Experiment gives AlN (P63mc) a volume of 10.43 Å³/atom (diffraction). HSE06 hybrid DFT predicts that AlN [Fm-3m] has a mean atomic volume of 8.2 Å3/atom.